Simulation summary

TaAlC2 in P6_3mc was studied in PBEsol, where its calculated density equals 7.465 g/cm³, its mean NN distance equals 2.023 angstrom, its unit-cell parameter a equals 3.442 angstrom, its unit cell dimension c equals 10.06 angstrom and its Ta-site bond length averaged over the 4 nearest neighbours equals 2.041 angstrom.
Within PBE, V3HfO8 in Immm is found to have a calculated density of 5.969 g/cm³, a mean NN distance of 1.944 angstrom, a unit-cell parameter a of 5.925 angstrom, a lattice constant b of 6.523 angstrom, a unit cell dimension c of 6.612 angstrom and a V-site bond length averaged over the 6 nearest neighbours of 1.946 angstrom.
Ga4N3As in P3m1 was studied in r2SCAN, where its calculated density equals 5.934 g/cm³, its mean NN distance equals 2.010 angstrom, its unit-cell parameter a equals 3.366 angstrom, its unit cell dimension c equals 11.29 angstrom and its As-site bond length averaged over the 4 nearest neighbours equals 2.343 angstrom.
ordered Na0.5Li0.5Cl in R-3m was studied in PBE, where its calculated density equals 2.096 g/cm³, its mean NN distance equals 2.675 angstrom, its unit-cell parameter a equals 3.822 angstrom, its unit cell dimension c equals 18.94 angstrom and its Li-site bond length averaged over the 6 nearest neighbours equals 2.635 angstrom.
TaSbSe5 in I4mm was studied in PBEsol, where its calculated density equals 3.712 g/cm³, its mean NN distance equals 2.487 angstrom, its unit-cell parameter a equals 6.497 angstrom, its unit cell dimension c equals 14.79 angstrom and its Sb-site bond length averaged over the 5 nearest neighbours equals 2.783 angstrom.
Within rVV10, CaAlSiH in P3m1 is found to have a calculated density of 2.267 g/cm³, a mean NN distance of 2.091 angstrom, a unit-cell parameter a of 4.134 angstrom, a unit cell dimension c of 4.758 angstrom and a Ca-site bond length averaged over the 3 nearest neighbours of 2.426 angstrom. In the lab, CaAlSiH (P3m1) shows a = 4.133, c = 4.761 Å (powder).
Within r2SCAN+rVV10, B2NSb in P-6m2 is found to have a calculated density of 3.631 g/cm³, a mean NN distance of 1.931 angstrom, a unit-cell parameter a of 3.345 angstrom and a Sb-site bond length averaged over the 3 nearest neighbours of 1.931 angstrom.
Within LDA, Zn4Se3Te in Cm is found to have a calculated density of 5.646 g/cm³, a mean NN distance of 2.440 angstrom, a unit-cell parameter a of 14.91 angstrom, a lattice constant b of 4.019 angstrom, a unit cell dimension c of 6.941 angstrom and a lattice angle β of the conventional cell of 117.7 deg.
Within PBEsol, cubic BZO (+2% (110) biaxial strain) is found to have a calculated density of 6.079 g/cm³, a mean NN distance of 2.274 angstrom, a d_min(Zr–first shell) of 2.103 angstrom, a longest center-to-vertex distance in the Zr coordination polyhedron of 2.137 angstrom and a strain perpendicular to the (110) plane of -1.337 %. In experiments on unstrained BaZrO3 (cubic, Pm-3m), the density is 6.26 g/cm³ (theoretical density).
CoNi3Cu8 in Pm-3m was studied in PBEsol, where its calculated density equals 7.803 g/cm³, its mean NN distance equals 2.341 angstrom, its unit-cell parameter a equals 5.408 angstrom and its Cu-site bond length averaged over the 4 nearest neighbours equals 2.342 angstrom.
Within PBEsol, Cu4PbBaO4 in I-4m2 is found to have a calculated density of 7.084 g/cm³, a mean NN distance of 1.966 angstrom, a unit-cell parameter a of 5.598 angstrom, a unit cell dimension c of 9.913 angstrom and a Pb-site bond length averaged over the 2 nearest neighbours of 2.499 angstrom.
Within PBEsol, lead scandium tantalate in P4/mmm is found to have a calculated density of 9.182 g/cm³, a mean NN distance of 2.138 angstrom, a unit-cell parameter a of 4.039 angstrom, a unit cell dimension c of 8.161 angstrom and a Pb-site bond length averaged over the 12 nearest neighbours of 2.876 angstrom.